Crystal	Symmetry	Case	Theory	Remark	Maximum zone-center phonon frequency (no LO-TO splitting) [1/cm]	experiment
Li2ZnIn2Se4S	Cm	-	PBEsol	without LO-TO splitting	395	-
ordered In0.5Al0.5Se	R3m, rhombohedral	-	LDA	without LO-TO splitting	347	-
HgMg2O3	C2/c, monoclinic	-	PBEsol	without LO-TO splitting	498	-
PdOsAs	F-43m, cubic	-	HSE06	without LO-TO splitting	246	-
WMoRh2	P4/mmm	-	PET-OMAD-S (machine-learned potential)	without LO-TO splitting	222	-
ordered RbIn0.5Ga0.5H2	Amm2, orthorhombic	-	PET-OMAD-S+D3(BJ) (machine-learned potential)	without LO-TO splitting	1597	-
Fe2Na2OTe2	I4/mmm, tetragonal	same cell size and shape as Na2Fe2OSe2	r2SCAN	without LO-TO splitting	441	-
ordered In0.25Al0.75P0.5Sb0.5	R3m, rhombohedral	-	PBEsol	without LO-TO splitting	424	-
anti-ThCr2Si2-type BiGd2O2	-	+1% [001] uniaxial strain	HSE12	without LO-TO splitting	519	-
ordered Rb0.5Cs0.25K0.25AgS	C2/m, monoclinic	-	HSE06	without LO-TO splitting	269	-
TiBaLi2O4	I-42m, tetragonal	+0.75% [001] uniaxial strain	PBEsol	without LO-TO splitting	714	-
In3Pd2	P-3m1, trigonal	under biaxial strain of -0.8% in the (0001) plane	PBEsol	doubtful: the k-mesh, or the interpolation on it, may be too coarse; without LO-TO splitting	183	-
NbZrBa2O6	Fm-3m, cubic	-	r2SCAN	without LO-TO splitting	747	-
CuPtHf4	P4/mmm, tetragonal	-	SevenNet-0 (machine-learned potential)	without LO-TO splitting	141	-
Ni3VSe4	P-43m, cubic	-	PET-OMat-S (machine-learned potential)	without LO-TO splitting	352	-
Bi3Al3Cd2ZnSe3	Cm, monoclinic	same cell size and shape as ZnCd2Al3Bi3Te3	SevenNet-0 (machine-learned potential)	without LO-TO splitting	312	-
BiInSe2	R-3m	-	PBEsol	without LO-TO splitting	129	-
Cu4Si	I4/m, tetragonal	+2.25% uniaxial deformation along [001], cell otherwise fixed	PBEsol	without LO-TO splitting	270	-
γ'-MoC	-	-	PBEsol	without LO-TO splitting	713	-
Rb2AuCuSe2	C2/m	-	PBEsol	without LO-TO splitting	316	-
CaGe2O5	P-1	+2% biaxial strain in the (100) plane, other dimensions held	r2SCAN	without LO-TO splitting	832	-
CaF2	Fm-3m, cubic	+0.75% [110] uniaxial strain	r2SCAN	without LO-TO splitting	329	unstrained CaF2 (fluorite, Fm-3m): highest zone-centre phonon 323 cm⁻¹ (single crystal, 300 K, Raman spectroscopy)
Sn6Ga2Mn	P-62m, hexagonal	-	r2SCAN	not the ground state; without LO-TO splitting	164	-
Au2Pb5O8	I4/mmm, tetragonal	-	PBEsol	without LO-TO splitting	532	-